With HSE06 hybrid DFT, we obtain for In$_{4}$Ga$_{2}$AlAs$_{7}$ (space group C2, monoclinic) (+1.6% (001) biaxial strain) a volume of 26.4 Å³/atom.
Calculations on RuPd3Ir2Si3 (space group Imm2) with r2SCAN meta-GGA yield a volume of 14.1 Å³/atom.
Calculations on Au$_{2}$CuAgIn$_{4}$Te$_{8}$ (space group Amm2, orthorhombic) with N12 yield a volume of 32.3 Å³/atom.
Calculations on YHBrI (space group P-3m1) with rev-vdW-DF2 yield a volume of 24.1 Å³/atom.
With r2SCAN meta-GGA, we obtain for Ni$_{6}$ZnSn (space group P$\bar{6}$m2, hexagonal) a volume of 11.9 Å³/atom.
With EAM (force field), we obtain for Ni$_{3}$Ag$_{2}$PtCu$_{9}$ (space group Cm, monoclinic) a volume of 12.7 Å³/atom.
Calculations on Y$_{4}$NO$_{3}$ (space group Pm$\bar{3}$m, cubic) with DFT (PBEsol) yield a volume of 13.6 Å³/atom.
With r2SCAN+rVV10, we obtain for Ba$_{2}$Pd$_{2}$TeSeO$_{12}$ (space group C2, monoclinic) a volume of 14.6 Å³/atom.
Calculations on V$_{3}$B$_{4}$ (space group Immm, orthorhombic) with PET-OMAD-S (machine-learned potential) yield a volume of 8.3 Å³/atom. As measured, it has a volume of 8.62 Å³/atom (295 K, diffraction).
Calculations on MgAl$_{2}$GeO$_{6}$ (space group P$\bar{3}$m1, trigonal) with rev-vdW-DF2 yield a volume of 10.7 Å³/atom.
Calculations on TaPt2S3Se3 (space group Cm) with r2SCAN+D3(BJ) yield a volume of 20.6 Å³/atom.
With r2SCAN meta-GGA, we obtain for PtCu$_{3}$Al$_{4}$ (space group Im$\bar{3}$m, cubic) a volume of 13.3 Å³/atom.
With MACE-MPA-0 (machine-learned potential), we obtain for NiPd3Te6 (space group R3m) a volume of 24.3 Å³/atom.
With r2SCAN meta-GGA, we obtain for BaAu4Sb2 (space group R-3m) a volume of 24.7 Å³/atom.
With DFT-LDA, we obtain for MnAl$_{2}$Ge (space group Cmcm, orthorhombic) (spins antiparallel between neighbouring (001) planes) a volume of 14.1 Å³/atom.
Calculations on LaCu$_{4}$In (space group Cmmm, orthorhombic) with r2SCAN meta-GGA yield a volume of 17.4 Å³/atom.